Simulation summary

The (11-20) facet of AlMo2C [No. 160] (d_slab = 7.5 Å) was studied in HSE (remark: doubtful: it includes the strain energy of another functional's geometry), where its surface energy per unit area equals 2.6 J/m^2.

Ca2B2SiO7 [P-421m] was studied in GGA-PBEsol, where its V/N equals 10 Å³/atom. When it is measured, the volume is 10.19 Å³/atom (diffraction).

ScLa3I4Br4 [No. 8] was studied in r2SCAN+D3(BJ), where its V/N equals 36 Å³/atom.

The (010) facet of Ru2Ag3LiO6 [No. 12] (d_slab = 8.9 Å) was studied in BEEF-vdW, where its WF equals 5.2 eV.